DFT results

| compound | symmetry | system | measured | functional | remark | result |
|---|---|---|---|---|---|---|
| K₂PtBr₄ | #123 | (001) in-plane biaxial strain of +2%, no out-of-plane cell relaxation | - | r²SCAN | - | strain-induced change in total energy 2.488 meV per atom; mean in-plane stress σ_∥ (positive = tensile) 0.606 GPa |
| BeZnS₂ | #156 | +2% [0001] uniaxial strain | - | PET-OMAD-S (machine-learned potential) | - | atomic volume 16.9 Å³ per atom |
| delafossite CuRhO₂ | - | - | - | PET-OMat-S (machine-learned potential) | - | shear modulus (VRH average) 32.20 GPa; polycrystalline Young's modulus (Hill) 90.40 GPa; elastic tensor component C11 199.5 GPa; elastic tensor component C12 92.56 GPa; elastic tensor component C13 138.0 GPa; elastic tensor component C33 371.7 GPa |
| ScAu2Al | Fm-3m | - | - | DFT-LDA | - | enthalpy of formation -0.77 eV per atom |
| GaAlN₂ | #123 | -1% [001] uniaxial strain | - | GGA-PBEsol | - | wavenumber of the lowest-lying optical phonon at the Brillouin zone centre (negative if imaginary) 220.7 cm-1; average lattice thermal conductivity at room temperature 25.17 W/(m K); κ_L perpendicular to c at room temperature 26.35 W/(m K); lattice contribution to the c-axis thermal conductivity at room temperature 22.79 W/(m K); average κ_L at room temperature (isotopically pure) 25.32 W/(m K) |
| OsP2 | Immm | - | - | PET-OMAD-S (machine-learned potential) | doubtful | highest Γ-point phonon frequency of the simulation cell 389.9 cm-1 |
| rutile-type RuO₂ | - | +1% [001] uniaxial strain | unstrained RuO2 (P42/mnm): volume = 10.46 Å³/atom (diffraction) | DFT-LDA | - | atomic volume 10.1 Å³ per atom |
| TaNbWC₃ | #107 | - | - | r²SCAN | - | atomic volume 10.9 Å³ per atom |
| ScAlN2 | P4/mmm | +3.6% uniaxial strain along [110], other dimensions held | - | DFT-LDA | - | hole effective mass m_h* harmonically averaged over directions 0.275 mₑ; strain-induced change in total energy 15.22 meV per atom; axial stress under uniaxial loading (tensile positive) 13.02 GPa |
| TiSe₂ | #141 | - | - | TPSS | doubtful | density of electronic states g(E) within roughly 0.2 eV on either side of the Fermi level 0.313 states/eV per atom |
| TaAs | #109 | - | - | PET-OMAD-S (machine-learned potential) | - | atomic volume 17.1 Å³ per atom |
| Co₄HfZrSi₄ | #65 | - | - | PET-OMAD-S (machine-learned potential) | - | atomic volume 13.1 Å³ per atom |
| breithauptite (NiSb) | P63/mmc | -3% uniaxial strain along [0001] | - | GGA-PBEsol | - | average lateral strain 0.955 % |
| MgCd₂Te₃ | #119 | - | - | GGA-PBEsol | without LO-TO splitting | highest Γ-point phonon frequency 261 cm-1 |
| Li₃Sb | #225 | - | band gap = 1.25 eV (β) | GW (G0W0@LDA) | - | theoretical energy band gap 1.32 eV |
| Pb₂TeS | #123 | - | - | GGA-PBE | doubtful: the cell and its end members may not have kept one structure | ΔE_mix vs. Fm3̄m PbTe and Fm3̄m PbS 84.62 meV per atom |
| NaCl | - | - | volume = 22.43 Å³/atom (298 K, diffraction) | PET-OMAD-S (machine-learned potential) | - | atomic volume 22.1 Å³ per atom |
| NiAs-type NiBi | #194 | - | - | GGA-PBEsol | - | atomic volume 18.9 Å³ per atom |
| RuIrCuAg | #99 | - | - | PET-OMat-S (machine-learned potential) | - | shear modulus (VRH average) 84.00 GPa; polycrystalline Young's modulus (Hill) 216.8 GPa; elastic tensor component C11 336.7 GPa; elastic tensor component C12 82.82 GPa; elastic tensor component C13 131.0 GPa; elastic tensor component C33 208.9 GPa |
| rocksalt BaTe | #225 | - | - | GW (G0W0@PBE) | - | theoretical energy band gap 2.48 eV |
| defect chalcopyrite CdGa₂S₄ | - | - | electron mass = 0.21 m_e (single crystal, along c, 10 K, analysis of measured exciton spectra) | SCAN | - | average electron effective mass 0.23 mₑ |
| GeC | #166 | - | - | PBEsol on HSE06 bands + spin-orbit coupling | doubtful | hole drift mobility perpendicular to the plane of strain (T = 300 K) 107.7 cm²/Vs |
| PbNb₂O₆ | #162 | - | PbNb2O6 (Amm2): longitudinal speed of sound = 2.75 km/s (ceramic, thickness direction of transducer element) | PET-OMAD-S (machine-learned potential) | - | elastic tensor component C44 34.94 GPa; Poisson's ratio (Hill) 0.319; longitudinal wave velocity of the polycrystalline aggregate 4.790 km s⁻¹; polycrystalline shear wave velocity 2.471 km s⁻¹; Debye temperature from elastic constants 339.5 K |
| w-BN | #186 | - | Debye temperature = 1400 K (wurtzite, 300 K) | GGA-PBEsol | - | Debye temperature from elastic constants 1904 K |